At the r2SCAN meta-GGA level, RbCuGaF₆ in No. 149 shows a density of 3.811 g/cm³, a lattice constant a of 5.255 Å and a lattice constant c of 6.061 Å.
At the r2SCAN meta-GGA level, MgSn₂Se₃ in No. 71 shows a density of 5.444 g/cm³, a mean distance to the nearest neighbour of 2.840 Å, a lattice constant a of 4.104 Å, a lattice constant b of 5.927 Å, a lattice constant c of 12.51 Å and a mean distance from the Mg site to its 6 nearest neighbours of 2.831 Å.
At the DFT (PBEsol) level, CoIr₂Zn in No. 99 shows a density of 16.33 g/cm³, a mean distance to the nearest neighbour of 2.572 Å, a lattice constant a of 2.695 Å, a lattice constant c of 7.120 Å and a mean distance from the Ir site to its 12 nearest neighbours of 2.661 Å.
At the r2SCAN meta-GGA level, Sr₄AgAu₂Bi in No. 166 shows a density of 7.057 g/cm³, a mean distance to the nearest neighbour of 3.262 Å, a lattice constant a of 5.389 Å, a lattice constant c of 29.79 Å and a mean distance from the Sr site to its 14 nearest neighbours of 3.683 Å.
According to r2SCAN meta-GGA, NbCoSi in No. 166 has a density of 6.593 g/cm³, a mean distance to the nearest neighbour of 2.398 Å, a lattice constant a of 3.832 Å, a lattice constant c of 21.38 Å and a mean distance from the Nb site to its 10 nearest neighbours of 2.745 Å.
At the DFT (PBEsol) level, Eu₂SiN₂O₂ in No. 164 shows a density of 5.946 g/cm³, a mean distance to the nearest neighbour of 1.986 Å, a lattice constant a of 3.763 Å, a lattice constant c of 8.930 Å and a mean distance from the Si site to its 2 nearest neighbours of 1.609 Å.
At the r2SCAN meta-GGA level, Hf₂FeCu₃Al₂ in No. 156 shows a density of 9.207 g/cm³, a mean distance to the nearest neighbour of 2.519 Å, a lattice constant a of 4.137 Å, a lattice constant c of 7.998 Å and a mean distance from the Fe site to its 11 nearest neighbours of 2.634 Å.
According to r2SCAN meta-GGA, MoCrW in P-4m2 has a density of 12.38 g/cm³, a mean distance to the nearest neighbour of 2.530 Å, a lattice constant a of 5.058 Å, a lattice constant c of 6.958 Å and a mean distance from the Mo site to its 16 nearest neighbours of 2.973 Å.
At the r2SCAN meta-GGA level, TaAg in No. 221 shows a density of 13.61 g/cm³, a mean distance to the nearest neighbour of 2.839 Å, a lattice constant a of 3.279 Å and a mean distance from the Ag site to its 8 nearest neighbours of 2.839 Å.
At the r2SCAN+rVV10 level, ordered WSe₁.₂Te₀.₈ in No. 164 shows a density of 9.256 g/cm³, a mean distance to the nearest neighbour of 2.607 Å, a lattice constant a of 3.398 Å, a lattice constant c of 34.14 Å and a mean distance from the W site to its 6 nearest neighbours of 2.621 Å.
At the r2SCAN meta-GGA level, ZrMnO4 in P21/c shows a density of 5.307 g/cm³, a mean distance to the nearest neighbour of 1.923 Å, a lattice constant a of 5.504 Å, a lattice constant b of 4.674 Å, a lattice constant c of 5.503 Å and a β of the conventional cell of 111.7 °.
According to r2SCAN meta-GGA, Hf₄C₃S in No. 65 has a density of 11.95 g/cm³, a mean distance to the nearest neighbour of 2.323 Å, a lattice constant a of 6.814 Å, a lattice constant b of 9.542 Å, a lattice constant c of 3.343 Å and a mean distance from the S site to its 6 nearest neighbours of 2.517 Å.
According to DFT (PBEsol), ScSnO in No. 129 has a density of 5.822 g/cm³, a mean distance to the nearest neighbour of 2.391 Å, a lattice constant a of 3.745 Å, a lattice constant c of 7.307 Å and a mean distance from the Sc site to its 4 nearest neighbours of 2.092 Å.
At the DFT (PBEsol) level, Gd₂CoAl₄Si₂ in No. 139 shows a density of 5.582 g/cm³, a mean distance to the nearest neighbour of 2.592 Å, a lattice constant a of 4.069 Å, a lattice constant c of 19.32 Å and a mean distance from the Si site to its 9 nearest neighbours of 2.838 Å. In experiments on Gd2CoAl4Si2 (I4/mmm), a = 4.11, c = 19.415 Å (295 K, powder X-ray diffraction).
According to r2SCAN meta-GGA, CaAgAs in No. 109 has a density of 5.267 g/cm³, a mean distance to the nearest neighbour of 2.761 Å, a lattice constant a of 4.244 Å, a lattice constant c of 15.61 Å and a shortest distance from Ag to another atom of 2.527 Å.
According to r2SCAN meta-GGA, Be2Mg5S4Se3 in R3m has a density of 2.771 g/cm³, a mean distance to the nearest neighbour of 2.339 Å, a lattice constant a of 3.920 Å, a lattice constant c of 68.17 Å and a mean distance from the Be site to its 4 nearest neighbours of 2.289 Å.
According to r2SCAN meta-GGA, IrCu₆ in No. 166 has a density of 11.27 g/cm³, a mean distance to the nearest neighbour of 2.526 Å, a lattice constant a of 2.597 Å, a lattice constant c of 43.41 Å and a mean distance from the Cu site to its 12 nearest neighbours of 2.568 Å.
At the r2SCAN meta-GGA level, In₆As₅Sb in No. 156 shows a density of 5.539 g/cm³, a mean distance to the nearest neighbour of 2.657 Å, a lattice constant a of 4.373 Å, a lattice constant c of 21.45 Å and a mean distance from the In site to its 4 nearest neighbours of 2.681 Å.
According to rev-vdW-DF2, TaTi₃Se₆Te₂ in No. 187 has a density of 6.324 g/cm³, a mean distance to the nearest neighbour of 2.637 Å, a lattice constant a of 3.536 Å, a lattice constant c of 25.55 Å and a mean distance from the Ti site to its 6 nearest neighbours of 2.589 Å.
At the r2SCAN meta-GGA level, HgGe₂O₅ in No. 2 shows a density of 7.497 g/cm³, a mean distance to the nearest neighbour of 1.845 Å, a lattice constant a of 5.466 Å, a lattice constant b of 5.556 Å, a lattice constant c of 7.076 Å and a mean distance from the Hg site to its 8 nearest neighbours of 2.538 Å.
At the r2SCAN meta-GGA level, Ni₅AgCu₄Al₂ in No. 8 shows a density of 8.383 g/cm³, a mean distance to the nearest neighbour of 2.460 Å, a lattice constant a of 12.99 Å, a lattice constant b of 3.724 Å, a lattice constant c of 6.822 Å and a β of the conventional cell of 121.6 °.
At the r2SCAN meta-GGA level, AgFe2SbTe4 in Ama2 (remark: not the ground state) shows a density of 5.479 g/cm³, a mean distance to the nearest neighbour of 2.676 Å, a lattice constant a of 8.749 Å, a lattice constant b of 9.347 Å and a lattice constant c of 12.63 Å.
According to r2SCAN meta-GGA, Fe₆TlGe in No. 123 has a density of 9.564 g/cm³, a mean distance to the nearest neighbour of 2.592 Å, a lattice constant a of 3.810 Å, a lattice constant c of 7.319 Å and a mean distance from the Tl site to its 12 nearest neighbours of 2.717 Å.
According to DFT (PBEsol), Mn2Ga2AlIn in Pmm2 (Pmm2 order with 100% unlike pairs) has a density of 6.515 g/cm³ and a mean distance to the nearest neighbour of 2.517 Å.